Task: estimate the SevenNet-0 (machine-learned potential) result for a 2D sheet of PtSSe (+1.6% in-plane biaxial strain).
Answer: minimum optical phonon frequency ω_min at the Γ point (imaginary modes negative) 121.8 1/cm

Task: estimate the PET-OMat-S (machine-learned potential) result for HfCrN2 (space group P4/mmm, no. 123) (remark: without LO-TO splitting).
Answer: highest optical phonon frequency at Γ 517 1/cm

Q: What does PBE give for BiScO3 (space group Pm-3m, no. 221) (remark: doubtful: it includes the strain energy of another functional's geometry)?
A: The energy per atom referenced to the P4mm structure is 199.0 meV per atom.

Q: What does r2SCAN give for NiCu2O4 (space group I41/a, no. 88)?
A: The average volume per atom is 10 Å³ per atom.

Task: estimate the PBEsol result for Al4SbP3 (space group P-43m, no. 215).
Answer: calculated bandgap 0.5 eV

Task: estimate the PBE result for HfNb3Si3Ge (space group Pm, no. 6).
Answer: electronic density of states near the Fermi level (within about 0.2 eV) 0.573 states/eV per atom

Q: What does Tersoff (force field) give for wurtzite SiGe (space group P63mc, no. 186) (ε_[0001] = -1.2%, uniaxial)?
A: The minimum optical phonon frequency ω_min at the Γ point (imaginary modes negative) is 123.6 1/cm.

Q: What does PW91 give for PdCo3 (space group R-3m, no. 166)?
A: The electronic density of states near the Fermi level (within about 0.2 eV) is 1.162 states/eV per atom, the mean magnitude of the group velocity on the Fermi surface is 2.864 10⁵ m/s, the spin polarization near the Fermi level is -71.47 % and the highest spin magnetic moment among all atomic sites is 1.818 μB.

Q: What does PET-OMAD-S (machine-learned potential) give for Sn2Cd4Se3Te3 (space group P3m1, no. 156) (remark: without LO-TO splitting)?
A: The highest optical phonon frequency at Γ is 181 1/cm.

Task: estimate the LDA+U+SOC result for half-Heusler TiCoSb (4 GPa).
Answer: electron effective mass 1.67 m_e

Q: What does PBE give for a 2D sheet of ZrCl (-0.8% in-plane biaxial strain)?
A: The electronic density of states near the Fermi level (within about 0.2 eV) is 0.267 states/eV per atom.

Q: What does PET-MAD-S 1.6 (machine-learned potential) give for KNaI2 (space group R-3m) (-1.5% biaxial strain in the (0001) plane)?
A: The minimum optical phonon frequency ω_min at the Γ point (imaginary modes negative) is 54.91 1/cm.

Q: What does PBE give for Mo3CrN4 (space group P-3m1) (-1.6% uniaxial strain along [1-100])?
A: The electronic density of states near the Fermi level (within about 0.2 eV) is 0.573 states/eV per atom.

Q: What does r2SCAN give for Cs3Ni2F9 (space group P63/mmc, no. 194)?
A: The highest spin magnetic moment among all atomic sites is 1.010 μB.

Task: estimate the MACE-MPA-0+D3(BJ) (machine-learned potential) result for tetragonal perovskite PbTiO3.
Answer: average volume per atom 13 Å³ per atom
Measurements on it find a volume of 12.63 Å³/atom (diffraction).

Task: estimate the PBE+U result for CuFeGe2O6 (space group C222).
Answer: lattice parameter along the a axis 5.618 angstrom, b-axis length 9.822 angstrom and c lattice constant 5.975 angstrom

Task: estimate the PBE+D3(BJ) result for trigonal Se (0.5 GPa).
Answer: volumetric strain -2.004 %

Task: estimate the MACE-MPA-0 (machine-learned potential) result for AgBiO2 (space group P4mm, no. 99) (remark: doubtful: it relaxed to a cell whose proportions differ from the given one's by over 8%).
Answer: average volume per atom 18 Å³ per atom

Task: estimate the PET-OMat-S (machine-learned potential) result for BaHfAu4Al4 (space group P4mm, no. 99) (remark: without LO-TO splitting).
Answer: highest optical phonon frequency at Γ 389 1/cm

Q: What does GLLB-SC give for cubic perovskite CsCaBr3 (space group Pm-3m)?
A: The calculated direct band gap is 8.277 eV.

Q: What does r2SCAN+rVV10 give for Sn2SiC (space group R3m, no. 160)?
A: The lattice parameter along the a axis is 3.628 angstrom, the c lattice constant is 20.92 angstrom, the density is 5.798 g/cm^3, the mean NN distance is 2.143 angstrom, the shortest Si–neighbor distance in the first coordination shell is 1.815 angstrom and the distance from silicon to the furthest atom in its first coordination sphere is 1.815 angstrom.

Q: What does rev-vdW-DF2 give for VSn2S6 (space group P-3m1, no. 164) (3 GPa)?
A: The lattice parameter along the a axis is 3.532 angstrom, the c lattice constant is 16.38 angstrom, the density is 4.512 g/cm^3 and the mean NN distance is 2.502 angstrom.

Task: estimate the PBE result for NbAs2 (space group I4/mmm).
Answer: calculated bandgap 0.0 eV
As measured, NbAs2 (C2/m) has a band gap of 0 eV (a metal, no gap).

Q: What does CHGNet 0.3.0 (machine-learned potential) give for LiNbO3-type LiTaO3 (ε_[11-20] = -0.5%, uniaxial)?
A: The energy relative to the unstrained structure is 0.130 meV per atom and the stress along the uniaxial loading direction (positive for tension) is -0.754 GPa.